Simulation summary

* Ga3AlSbAs3 (P3m1, No. 156): GFN1-xTB (tight binding) average volume per atom 24.6 Å³ per atom
* CdSnAs2 (Ama2, No. 40), ε_biax = +0.75% in the (001) plane: PET-MAD-S 1.6 (machine-learned potential) average volume per atom 28.6 Å³ per atom
* orthorhombic IrSi, ε_biax = +1.5% in the (001) plane: TM average volume per atom 14.1 Å³ per atom; vs experimental value: unstrained IrSi (Pnma): volume = 13.99 Å³/atom (diffraction)
* CaTiN2O8 (C2/m): MACE-MPA-0 (machine-learned potential) average volume per atom 11.2 Å³ per atom